Simulation summary

At the DFT (PBEsol) level, InP shows a Tr(κ$_{L}$)/3 at 300 K of 62.94 W/m-K and an isotropic average of the lattice thermal conductivity tensor at 300 K in the absence of isotopic disorder of 63.63 W/m-K. In the lab, InP (F-43m) shows a thermal conductivity of 0.7 W/(cm K) (zincblende, 300 K).
According to revPBE, gamma-TiAl (space group P4/mmm) (+3% biaxial strain in the (001) plane, other dimensions held) has an electronic density of states near the Fermi level (within about 0.2 eV) of 0.967 states/eV per atom, an average electron speed at the Fermi level of 3.533 10⁵ m/s, an E$_{strained}$ − E$_{unstrained}$ of 22.02 meV per atom and a mean in-plane stress σ$_{∥}$ (positive = tensile) of 6.485 GPa.
At the DFT (PBEsol) level, defect chalcopyrite CdAl$_{2}$Se$_{4}$ (remark: without LO-TO splitting) shows a highest Γ-point phonon frequency of 371 1/cm.
According to PET-OMat-S (machine-learned potential), Sr2ZnN2 (space group I4/mmm) has a volume of 19.5 Å³/atom. Experiment gives it a volume of 19.24 Å³/atom (diffraction).
According to PET-OMat-S (machine-learned potential), CrB-type NiB has a volume of 8.0 Å³/atom. In experiments on NiB (Cmcm), the volume is 8.02 Å³/atom (diffraction).
According to GW (G₀W₀@PBE), brucite MgH2O2 (space group P-3m1) has a computed electronic band gap of 7.60 eV.
According to GLLB-SC, hexagonal ZnTe (space group P6$_{3}$mc) (P = 4.5 GPa) has an effective mass of electrons of 0.20 mₑ. When ZnTe (F-43m) at ambient pressure is measured, the electron mass is 0.12 m_e (weighted average over directions).
According to DFT (PBEsol), rutile SnO$_{2}$ (P = 4 GPa) (remark: without LO-TO splitting) has a highest Γ-point phonon frequency of 758 1/cm. When SnO2 (rutile, P42/mnm) at ambient pressure is measured, the highest zone-centre phonon is 776 cm⁻¹ (B2g Raman).
At the DFT (PBEsol) level, CaF$_{2}$ (space group Fm$\bar{3}$m) (remark: without LO-TO splitting) shows a highest Γ-point phonon frequency of 320 1/cm. When CaF2 (Fm-3m) is measured, the highest zone-centre phonon is 320 cm⁻¹ (fluorite, Raman spectroscopy).
According to DFT (PBEsol), D022 TiAl$_{3}$ (space group I4/mmm) (ε$_{biax}$ = +1.5% in the (001) plane) has a length of lattice vector a of 3.872 angstrom, a c lattice constant of 8.503 angstrom, a volumetric mass density of 3.356 g cm⁻³, an average nearest-neighbour interatomic distance of 2.738 angstrom, a distance from aluminum to the closest atom in its first coordination shell of 2.738 angstrom and a longest Al–X distance (X = first-shell neighbor) of 2.875 angstrom. In experiments on unstrained TiAl3 (D0_22, I4/mmm), a = 3.85, c = 8.59 Å. In experiments on unstrained TiAl3 (I4/mmm), the density is 3.35 g/cm³.
At the DFT (PBEsol) level, cubic CdS (space group F$\bar{4}$3m) (+1.2% strain applied along the [111] axis) shows a length of lattice vector a of 5.842 angstrom, a volumetric mass density of 4.814 g cm⁻³, an average nearest-neighbour interatomic distance of 2.529 angstrom, a distance from sulfur to the closest atom in its first coordination shell of 2.529 angstrom, a longest S–X distance (X = first-shell neighbor) of 2.533 angstrom and an avg. transverse strain ε$_{T}$ of -0.372 %. In the lab, unstrained CdS (cubic, F-43m) shows a density of 4.82 g/cm³. In the lab, unstrained CdS (zincblende, F-43m) shows a = 5.82 Å (synthetic).
According to DFT-LDA, MgSc$_{3}$B$_{8}$ (space group P6/mmm) has an electronic density of states near the Fermi level (within about 0.4 eV) of 0.292 states/eV per atom.
At the PBEsol+D3 level, GeSSe (space group P3m1) (-1.5% strain applied along the [0001] axis) shows a computed electronic band gap of 0.00 eV.
At the WC level, NaLi$_{2}$Bi (space group Fm$\bar{3}$m) shows a harmonic average of the effective mass of holes over crystal directions of 0.114 mₑ.
At the r2SCAN meta-GGA level, NiIr$_{3}$ (space group P4/mmm) shows a lowest zone-center optical phonon frequency (negative if imaginary) of 106.0 1/cm.
According to PET-MAD-S 1.6 (machine-learned potential), ordered Mg$_{0.75}$Zn$_{0.25}$O (space group Pm$\bar{3}$m) (ε$_{biax}$ = -2% in the (001) plane) has an E$_{strained}$ − E$_{unstrained}$ of 8.056 meV per atom and a mean in-plane stress σ$_{∥}$ (positive = tensile) of -7.246 GPa.
At the DFT (PBEsol) level, KF (space group Fm$\bar{3}$m) (under biaxial strain of +2% in the (001) plane, other dimensions fixed) shows an average nearest-neighbour interatomic distance of 2.655 angstrom, a distance from potassium to the closest atom in its first coordination shell of 2.655 angstrom and a longest K–X distance (X = first-shell neighbor) of 2.708 angstrom.
According to GW (G₀W₀@PBE), antifluorite Li2Se (space group Fm-3m) (+2% uniaxial strain along [111]) has a computed electronic band gap of 4.38 eV.
According to DFT (PBEsol), ZrPtGe (space group F-43m) (-3% uniaxial strain along [110]) has a volumetric mass density of 10.44 g cm⁻³, an average nearest-neighbour interatomic distance of 2.629 angstrom, a distance from germanium to the closest atom in its first coordination shell of 2.625 angstrom, a longest Ge–X distance (X = first-shell neighbor) of 2.670 angstrom and an avg. transverse strain ε$_{T}$ of 1.010 %.
At the DFT (PBE) level, KLuS$_{2}$ (space group R$\bar{3}$m) shows a harmonic average of the effective mass of holes over crystal directions of 0.510 mₑ.
According to DFT (PBE), cubic Mg$_{2}$Sn (remark: without LO-TO splitting) has a highest Γ-point phonon frequency of 210 1/cm. Experiment gives it a highest zone-centre phonon of 221 cm⁻¹ (antifluorite, ceramic, 300 K, Raman spectroscopy).
According to DFT (PBEsol), NaCl-type MgSe has a volumetric mass density of 4.242 g cm⁻³, an average nearest-neighbour interatomic distance of 2.724 angstrom, a length of lattice vector a of 5.448 angstrom and a mean Se-site bond distance (CN = 6) of 2.724 angstrom. Experiment gives it a density of 4.2 g/cm³ (rock salt) and a = 5.46 Å (rock salt, 300 K, X-ray diffraction).
At the DFT (PBEsol) level, AlBPSb (space group P3m1) (remark: doubtful) shows a static dielectric constant of 11.7.
At the PET-OMAD-S (machine-learned potential) level, Mo$_{3}$Ni (space group Pm$\bar{3}$m) shows a bulk modulus of 256 GPa.
According to DFT (PBEsol), tetragonal perovskite PbTiO$_{3}$ (P = 20 GPa) has a computed electronic band gap of 1.40 eV.
At the mBJ level, Sc$_{2}$GaN$_{3}$ (space group I4/mmm) (-1.5% strain applied along the [001] axis) shows a harmonic average of the effective mass of holes over crystal directions of 0.428 mₑ.
According to DFT (PBE), Nb2RuC (space group P63/mmc) has an electronic density of states near the Fermi level (within about 0.2 eV) of 0.624 states/eV per atom.
According to DFT-LDA, GaN (under biaxial strain of -2.25% in the (0001) plane, other dimensions fixed) has an E$_{strained}$ − E$_{unstrained}$ of 18.23 meV per atom and a mean in-plane stress σ$_{∥}$ (positive = tensile) of -12.27 GPa.
At the DFT (PBE) level, MgCu2-type SrAl$_{2}$ (space group Fd$\bar{3}$m) shows an electronic density of states near the Fermi level (within about 0.2 eV) of 0.515 states/eV per atom.
At the DFT (PBEsol) level, BeZn$_{2}$S$_{2}$Se (space group P3m1) (ε$_{biax}$ = +1.5% in the (0001) plane) shows a volume of 19.0 Å³/atom.
According to PET-OMat-S (machine-learned potential), fluorite-type SrCl2 (space group Fm-3m) (+1% biaxial strain in the (001) plane) (remark: without LO-TO splitting) has a highest Γ-point phonon frequency of 172 1/cm.
According to DFT (PBE), zinc-blende ZnS (space group F$\bar{4}$3m) (ε$_{biax}$ = +3% in the (001) plane) has a volume of 20.7 Å³/atom. Measurements on unstrained ZnS (F-43m) find a volume of 19.84 Å³/atom (diffraction).